Simulation summary

Within HSE06, WRhNi4 in F-43m is found to have a computed band gap of 0.00 eV.
Mg₂Zn₂OTe₃ in Cm, monoclinic was studied in r²SCAN, where its computed band gap equals 0.38 eV.
Heusler HfCo₂Ga (-2% uniaxial strain along [111]) was studied in AM05, where its computed band gap equals 0.00 eV.
Within HSE06, Zn₄AlGa₃P₄O₄ in P1, triclinic is found to have a computed band gap of 2.07 eV.
Zr2Ir in I4/mcm (+1.5% shear strain between [100] and [001]) was studied in GGA-PBEsol, where its computed band gap equals 0.00 eV. As measured, unstrained Zr2Ir (I4/mcm) has a band gap of 0 eV (a metal, no gap).
Mg₃MoW₂Rh₆ in Cmmm, orthorhombic was studied in HSE06, where its computed band gap equals 0.00 eV.
Within evGW0@r2SCAN, Al₃GaN₄ in P6₃mc, hexagonal is found to have a computed band gap of 5.47 eV. Measurements on Al0.75Ga0.25N (alloy, wurtzite, P63mc) find a band gap of 5.25 eV (film, 300 K, deep-UV photoluminescence).
Within GGA-PBEsol, Co2AgGa2 in P-3m1 is found to have a computed band gap of 0.00 eV.
Rb₂NaAlCl₆ in Fm3̄m, cubic was studied in HSE06, where its computed band gap equals 5.62 eV.
Zr2W2C3 in Imm2 was studied in r2SCAN+D3(BJ)-ATM+SOC, where its computed band gap equals 0.00 eV.
MgCd₂ZnTe₄ in Pmm2, orthorhombic was studied in r²SCAN, where its computed band gap equals 1.68 eV.
HfPdCuGe₂ in I4̄m2, tetragonal was studied in LDA, where its computed band gap equals 0.00 eV.
Within rev-vdW-DF2, Al5N3P2 in R3m is found to have a computed band gap of 0.00 eV.
TaNbNi₄Al₆ in I4/mmm, tetragonal was studied in GGA-PBEsol, where its computed band gap equals 0.00 eV.
white tin (tin) (+2.4% biaxial strain in the (100) plane, other dimensions held) was studied in MS1, where its computed band gap equals 0.00 eV. When unstrained Sn (I41/amd) is measured, the band gap is 0 eV (a metal, no gap).
Within HSE06, MgMo₂Pt₃ in P4/mmm, tetragonal is found to have a computed band gap of 0.00 eV.